{"compound": "ordered Ga0.5Al0.5N", "space_group": "#156", "method": "PET-OMat-S (machine-learned potential)", "average volume per atom [Å3/atom]": 11.2}
{"compound": "Mg2Cd2CaZnO6", "space_group": "Cm", "method": "r²SCAN+D3(BJ)-ATM", "average volume per atom [Å3/atom]": 14.0}
{"compound": "2H-AlP", "method": "LAK", "average volume per atom [Å3/atom]": 20.8}
{"compound": "Mn3GaN", "space_group": "Pm-3m", "system": "spins ferromagnetic", "method": "DFT (PBE)", "average volume per atom [Å3/atom]": 10.7, "lab value": "Mn3GaN (Pm-3m): volume = 11.85 Å³/atom (diffraction)"}
{"compound": "RbLaS2", "space_group": "R-3m", "method": "DFT (PBEsol)", "average volume per atom [Å3/atom]": 29.7, "lab value": "volume = 30.54 Å³/atom (293 K, diffraction)"}
{"compound": "TaNbO4", "space_group": "Cmmm", "method": "DFT-LDA", "average volume per atom [Å3/atom]": 11.4}
{"compound": "Ce2 Ni1 Si3", "space_group": "#187", "method": "SevenNet-l3i5 (machine-learned potential)", "average volume per atom [Å3/atom]": 19.2}
{"compound": "RuNi3Si4", "space_group": "R3", "method": "PET-OMat-S (machine-learned potential)", "average volume per atom [Å3/atom]": 11.8}
{"compound": "ordered Ba0.75Ca0.25Si2", "space_group": "#65", "method": "DFT (PBEsol)", "average volume per atom [Å3/atom]": 23.5}
{"compound": "ordered In0.5Al0.5Sb", "space_group": "#156", "method": "r²SCAN+rVV10", "average volume per atom [Å3/atom]": 31.9}
{"compound": "B4 Co3 Ni5", "space_group": "#38", "system": "(001) in-plane biaxial strain of -1%", "method": "DFT (PBE)", "average volume per atom [Å3/atom]": 8.6}
{"compound": "Nb2 O5", "space_group": "#8", "method": "DFT (PBE)", "average volume per atom [Å3/atom]": 13.1, "lab value": "Nb2 O5 (C2/c): volume = 11.91 Å³/atom (diffraction)"}